{"formula": "InBr", "sg": "Cmcm, orthorhombic", "xc": "HSE06+D3", "ΔHf [eV atom⁻¹]": -0.68, "measured": "formation enthalpy -41.9 kcal/mol (298 K)"}
{"formula": "BiCu3S3", "sg": "P212121", "case": "on the r2SCAN structure", "xc": "r2SCAN0", "calculated smallest direct band-gap energy Eg,dir [eV]": 2.71, "measured": "BiCu3S3 (P212121): smallest direct gap 1.18 eV (film, 80 K, optical absorption onset)"}